{"formula": "BaSnZr2O6", "sg": "Amm2", "xc": "BLYP", "atomic volume [Å^3/atom]": 16}
{"formula": "Hf₃W₃Zr₂C₄", "sg": "P3m1", "case": "+1.2% equibiaxial strain in (0001)", "xc": "PET-MAD-S 1.6 (machine-learned potential)", "atomic volume [Å^3/atom]": 15}
{"formula": "Hf₂S₂SeTe", "sg": "Pm", "case": "under uniaxial strain of -1% in the [010] direction", "xc": "PBE+D3(BJ)", "atomic volume [Å^3/atom]": 24}
{"formula": "In3P2As", "sg": "Pmn21", "xc": "GFN1-xTB (tight binding)", "atomic volume [Å^3/atom]": 27}
{"formula": "Y₂Ga₂AlInN₆", "sg": "P1", "case": "57% unlike-species pairs, P1 ordering", "xc": "GGA-PBE", "atomic volume [Å^3/atom]": 14}
{"formula": "CsCuBr3", "sg": "C2221", "xc": "r²SCAN", "atomic volume [Å^3/atom]": 31, "experimental value": "volume = 30.98 Å³/atom (diffraction)"}
{"formula": "Ag₅In₃Sb₄", "sg": "Pmm2", "xc": "LDA", "atomic volume [Å^3/atom]": 22}
{"formula": "SnPb₅Ge₆", "sg": "P4̄m2", "xc": "r²SCAN", "atomic volume [Å^3/atom]": 32}
{"formula": "LiYPCl", "sg": "R3m", "xc": "r²SCAN+rVV10", "atomic volume [Å^3/atom]": 22}
{"formula": "HfNb₂O₆", "sg": "I4/mmm", "xc": "GGA-PBEsol", "atomic volume [Å^3/atom]": 10}
{"formula": "wurtzite magnesium telluride", "case": "under 6 GPa", "xc": "r²SCAN", "atomic volume [Å^3/atom]": 30, "experimental value": "MgTe (P63mc) at ambient pressure: volume = 33.00 Å³/atom (diffraction)"}
{"formula": "RuMo₂Si₆", "sg": "P3̄m1", "case": "under 6 GPa", "xc": "r²SCAN", "atomic volume [Å^3/atom]": 15}
{"formula": "MgSn₂O₅", "sg": "Cmcm", "case": "under uniaxial strain of -1% in the [010] direction", "xc": "MACE-MPA-0+D3(BJ) (machine-learned potential)", "atomic volume [Å^3/atom]": 13}
{"formula": "MnCu₃", "sg": "P4/mmm", "xc": "GGA-PBE", "remark": "not the ground state", "atomic volume [Å^3/atom]": 13}
{"formula": "Sn₂ZrTiO₆", "sg": "Amm2", "xc": "MACE-MPA-0 (machine-learned potential)", "atomic volume [Å^3/atom]": 15}
{"formula": "Bi₂O₂S (bismuth oxysulphide)", "sg": "I4/mmm", "xc": "GGA-PBE", "atomic volume [Å^3/atom]": 19}
{"formula": "HgZnSTe", "sg": "R3m", "case": "under 6 GPa", "xc": "r²SCAN", "atomic volume [Å^3/atom]": 25}
{"formula": "V5CN4", "sg": "R-3m", "case": "-2% biaxial strain in the (11-20) plane", "xc": "GGA-PBEsol", "atomic volume [Å^3/atom]": 8}
{"formula": "W₃Hf₅Si₆Ge₂", "sg": "Pmm2", "case": "under uniaxial strain of +1.2% in the [010] direction", "xc": "PET-OMAD-S (machine-learned potential)", "atomic volume [Å^3/atom]": 17}
{"formula": "In2Al3P5", "sg": "Imm2", "case": "-1% biaxial strain in the (100) plane", "xc": "PET-OMAD-S+D3(BJ) (machine-learned potential)", "atomic volume [Å^3/atom]": 21}
{"formula": "antiperovskite Sr₃SnO", "sg": "Pm3̄m", "xc": "GGA-PBEsol", "atomic volume [Å^3/atom]": 27}
{"formula": "SnO₂ (tin(IV) oxide)", "sg": "P4₂/nmc", "case": "under 2 GPa", "xc": "GGA-PBE", "atomic volume [Å^3/atom]": 12, "experimental value": "SnO2 (P42/mnm) at ambient pressure: volume = 11.97 Å³/atom (diffraction)"}
{"formula": "Ta3Al3C5", "sg": "P63/mmc", "case": "-0.5% uniaxial strain along [1-100]", "xc": "GGA-PBEsol", "atomic volume [Å^3/atom]": 11}
{"formula": "Hf3WSi2", "sg": "C2", "xc": "LAK", "atomic volume [Å^3/atom]": 18}
{"formula": "Zn₃S₂Te", "sg": "I4̄m2", "xc": "GGA-PBE", "atomic volume [Å^3/atom]": 23}
{"formula": "InGa₅P₆", "sg": "Cm", "xc": "r²SCAN", "atomic volume [Å^3/atom]": 21}
{"formula": "InGaY2N4", "sg": "P-42m", "case": "+0.75% biaxial strain in the (100) plane", "xc": "GGA-PBE", "atomic volume [Å^3/atom]": 16}
{"formula": "NiAl", "sg": "P63/mmc", "xc": "GGA-PBE", "atomic volume [Å^3/atom]": 13, "experimental value": "NiAl (Pm-3m): volume = 11.96 Å³/atom (diffraction)"}
{"formula": "2H-copper aluminum dioxide", "case": "under 12 GPa", "xc": "GGA-PBEsol", "atomic volume [Å^3/atom]": 9, "experimental value": "CuAlO2 (P63/mmc) at ambient pressure: volume = 9.99 Å³/atom (diffraction)"}
{"formula": "wurtzite beryllium selenide", "xc": "AM05", "atomic volume [Å^3/atom]": 17}
{"formula": "A15 Nb₃In", "xc": "PET-OMAD-S (machine-learned potential)", "atomic volume [Å^3/atom]": 18, "experimental value": "volume = 18.64 Å³/atom (diffraction)"}
{"formula": "MgTiO₃ (magnesium titanium trioxide)", "sg": "P4mm", "xc": "LDA", "atomic volume [Å^3/atom]": 12, "experimental value": "MgTiO3 (R-3): volume = 10.25 Å³/atom (diffraction)"}